Simulation summary

Within LDA, NbSnS2Se2 [C2/m, No. 12] is found to have a V/N of 21 Å³/atom.

Within r²SCAN+rVV10, Ni6AgBi intermetallic [P4/mmm, No. 123] is found to have a V/N of 13 Å³/atom.

Cu5NiSe8 (copper nickel selenide) [F-43m, No. 216] was studied in PBEsol, where its V/N equals 18 Å³/atom.

Mg2PbSiP4 [I-4] was studied in B3LYP, where its V/N equals 24 Å³/atom.

InGaP2 (indium gallium phosphide) [P4/mmm, No. 123] was studied in PBEsol, where its V/N equals 19 Å³/atom.

Cu8Sn3 [C2/m] was studied in PBEsol, where its V/N equals 14 Å³/atom.

Ir2I5Br [Cm, No. 8] was studied in rev-vdW-DF2, where its V/N equals 33 Å³/atom.

Within r²SCAN+D3(BJ), PdNb2Se5S [Cm, No. 8] is found to have a V/N of 22 Å³/atom.

Ti4Ta2CoNi [P4/mmm] was studied in r2SCAN, where its V/N equals 15 Å³/atom.

Experimentally, MoSi2 (I4/mmm) has a volume of 13.42 Å³/atom (diffraction). Within PBEsol, MoSi2 (molybdenum silicide) [Pnma, No. 62] is found to have a V/N of 14 Å³/atom.

Within PET-OMat-S (machine-learned potential), AgCuAu2Sn2 [Immm] is found to have a V/N of 20 Å³/atom.

KAgReBr5Cl [P1] was studied in HSE06, where its V/N equals 34 Å³/atom.

TiMnO4 (titanium manganese oxide) [I-4m2, No. 119] was studied in PBEsol, where its V/N equals 11 Å³/atom.

La2Sr2Zn intermetallic [Fmmm, No. 69] was studied in SevenNet-l3i5 (machine-learned potential), where its V/N equals 39 Å³/atom.

Pt3Cu4Al intermetallic [R3m, No. 160] was studied in PET-OMAD-S (machine-learned potential), where its V/N equals 13 Å³/atom.

Within LDA, V2CS2 [P-3m1, No. 164] is found to have a V/N of 13 Å³/atom.

Within r2SCAN, CaGe3 [I4/mmm] is found to have a V/N of 21 Å³/atom.

Ba4CuAu2Zn intermetallic [Cm, No. 8] was studied in PBEsol, where its V/N equals 33 Å³/atom.

Zr3Rh2AuAl3 intermetallic [P-62m, No. 189] was studied in r2SCAN, where its V/N equals 18 Å³/atom.

Within MACE-MPA-0 (machine-learned potential), W5Ta4 [I4/mmm] is found to have a V/N of 17 Å³/atom.

Mo12NiPtGa2 intermetallic [Fm-3, No. 202] was studied in BEEF-vdW, where its V/N equals 15 Å³/atom.

Ba2As3P3 [Cm] was studied in mBEEF, where its V/N equals 27 Å³/atom.

Measurements on Bi2Se2Te (R-3m) find a volume of 29.43 Å³/atom (diffraction). Within HSE06+D3, Bi2Se2Te [R3m, No. 160] is found to have a V/N of 31 Å³/atom.

Within PBEsol, CaPdCd [Pnma] is found to have a V/N of 22 Å³/atom.